| crystal | space group | system | theory | remark | maximum zone-center phonon frequency (no LO-TO splitting) [cm⁻¹] | measured |
|---|---|---|---|---|---|---|
| Ta-Cu-Pt-Al compound Ta4CuPtAl4 | Amm2 | - | PET-OMat-S (machine-learned potential) | without LO-TO splitting | 340 | - |
| Ba2LuAsO6 | Fm-3m | - | r²SCAN | without LO-TO splitting | 745 | - |
| barium iridium rhodium oxide BaIrRhO6 | P312 | uniaxial strain ∥ [0001]: +1%, transverse dimensions constant | GGA-PBEsol | without LO-TO splitting | 676 | - |
| La-Ru-Zn compound La3RuZn2 | P4/mmm | - | r²SCAN | without LO-TO splitting | 129 | - |
| Ga3In2As4Sb | Imm2 | - | r²SCAN | without LO-TO splitting | 255 | - |
| CoSi (cobalt monosilicide) | Pnma | uniaxial strain ε = -0.5% along [010] | r²SCAN | without LO-TO splitting | 470 | unstrained CoSi (B20 cubic, P213): highest zone-centre phonon 423.4 cm⁻¹ (single crystal, 40 K, inelastic neutron scattering) |
| aluminum hafnium nitride Al2HfN | Immm | - | GGA-PBEsol | without LO-TO splitting | 468 | - |
| barium strontium chloride Ba2SrCl6 | P-62m | +1.5% [1-100]/[0001] shear strain | r²SCAN | without LO-TO splitting | 229 | - |
| titanium rhodium germanide TiRh2Ge2 | I4/mmm | under biaxial strain of +3% in the (001) plane | r²SCAN | without LO-TO splitting | 332 | - |
| Ba2 Br1 Cl1 F2 | P4mm | - | r²SCAN | without LO-TO splitting | 275 | - |
| Fe-In compound FeIn | P4/mmm | - | AM05 | without LO-TO splitting | 216 | - |
| SrCa2TeO6 | R-3 | - | optPBE-vdW | without LO-TO splitting | 665 | - |
| potassium indium hydride K2InH5 | P4/mmm | - | GGA-PBEsol | without LO-TO splitting | 1419 | - |
| Ag-Co-Al compound Ag2CoAl3 | P4/mmm | - | r²SCAN | without LO-TO splitting | 377 | - |
| CuAu-ordered GaAlAs2 | P-4m2 | at 4 GPa | GGA-PBEsol | without LO-TO splitting | 388 | - |
| Ag2 Co1 Cu1 N2 Sr4 | I4/mmm | - | HISS | without LO-TO splitting | 668 | - |